Compound; Symmetry; Case; Functional; Remark; Result; observed
TiSiO4; Cmmm; (010) surface, 12.7 Å film; GGA-PBE; -; ionization energy 7.65 eV; -
NbW2SnS8; P-6m2; -; DFT-LDA; -; density of states within about 0.4 eV of the Fermi level 0.257 states/eV per atom; -
MgGeO3; C2/m; -; mBJ; -; electron effective mass 0.45 electron masses; -
Si2N2O; Cmc21; neutral N vacancy, 40-atom cell, from the pure elements; MACE-MPA-0 (machine-learned potential); -; formation energy 4.77 eV; -
ordered InP0.5Sb0.5(11-20) slab; R-3m; 3.9 Å film; MACE-MPA-0 (machine-learned potential); -; surface energy 0.30 J/m²; -
ordered AlTe0.25Se0.5S0.25; P3m1; Se_S^{×}, 32-atom cell; HSE06@PBE; -; "calculated widest gap near the Fermi level 1.190 eV; calculated gap between filled and empty levels 1.190 eV"; -
ScInAlN3; P3m1; -; DFT-LDA; -; "lattice constant a 3.094 Å; lattice constant c 7.537 Å"; -
Pb3S2Se; C2/m; -; PET-MAD-S 1.6 (machine-learned potential); -; formation energy -0.70 eV per atom; -
In6As5Sb; Pm; Se_As (site 4 of 5), 1 in 10; r²SCAN; -; "lattice constant a 7.643 Å; lattice constant b 4.400 Å; lattice constant c 10.73 Å; mean distance from the doped site to its 4 nearest neighbours 2.768 Å; change in volume per atom 1.563 %"; -
ScAl5N6; P31m; -; GGA-PBE; -; volume 11.2 Å³ per atom; -
ordered Ge0.5Sn0.5Si2N4; Pm; -; GGA-PBE; -; volume 11.9 Å³ per atom; -
TiZrNTe2; -; Sb_Zr in a sheet, 1 in 7; PET-OMAD-S (machine-learned potential); -; substitution energy 4.65 eV; -
ordered MgGe0.5Sn0.25Si0.25N2; P1; -; GGA-PBEsol; -; calculated band gap 2.56 eV; -
ordered PbS0.8Se0.2(11-20) slab; R-3m; 4.2 Å film; GGA-PBEsol; -; surface energy 0.27 J/m²; -
Zn6SeTe5; P3m1; -; MACE-MPA-0+D3(BJ) (machine-learned potential); -; formation energy -0.42 eV per atom; -
MgSbSe3; R-3; sheet, 3 layers; HSE; -; ionization energy 6.42 eV; -
C54-TiSi2(001) slab; -; 10.7 Å film; GGA-PBEsol; doubtful: it includes the strain energy of another functional's geometry; surface energy 2.24 J/m²; -
MgSiO3(001) slab; C2/m; 22.2 Å film; GGA-PBE; -; "mean distance to the nearest neighbour 1.707 Å; distance between the film's outermost nuclei 21.05 Å; shortest distance between two atoms 1.594 Å"; -
Cd2HgS2Te(11-20) slab; P3m1; 6.4 Å film; r²SCAN; -; calculated smallest direct gap 1.580 eV; -
Cr2CoAl; F-43m; -; MACE-MPA-0 (machine-learned potential); without LO-TO splitting; highest zone-center phonon 326 cm⁻¹; -
HfPtS2Se2; Pm; -; PBE+D3(BJ); -; electron effective mass 0.50 electron masses; -
PbSi5Ge4C2; Cm; -; r²SCAN; -; formation energy 0.33 eV per atom; -
simple cubic Ge(111) slab; -; 7.7 Å film; WC; -; work function 4.68 eV; Ge (Fd-3m): work function = 4.8 eV (single crystal, (111) face, photoelectric)
ZrWTi2C4(11-20) slab; R-3m; 4.7 Å film; r2SCAN+rVV10; -; work function 4.00 eV; -
BN; P-6m2; -; DFT-LDA; -; volume 8.6 Å³ per atom; BN (F-43m): volume = 5.91 Å³/atom (diffraction)
ordered YIn0.5Ga1.5N3; P31m; -; PET-OMAD-S (machine-learned potential); -; "transverse speed of sound in a polycrystal 2.725 km/s; elastic Debye temperature 377.3 K"; -
Ta2NbCN2; Amm2; (010) surface, 4.6 Å film; GGA-PBE; -; work function 4.38 eV; -
Li2Nb2N3F3; C2; -; DFT-LDA; doubtful; hole mass (harmonic mean over directions) 1.093 m_e; -
ordered GaSe0.5S0.5; P3m1; 2D sheet, 3 layers; PBE+D3(BJ); doubtful; electron affinity 4.07 eV; -
tetragonal SrTiO3(100) slab; -; 8.3 Å film; GGA-PBE; -; surface energy 0.93 J/m²; -
ordered Hf0.5Zr0.5C; R-3m; V_C^{×}, 28-atom cell, from the pure elements; revPBE; doubtful: it includes the strain energy of another functional's geometry; formation energy 1.26 eV; -
BiSb(11-20) slab; R3m; 11.1 Å film; GGA-PBE; -; electron affinity 4.29 eV; -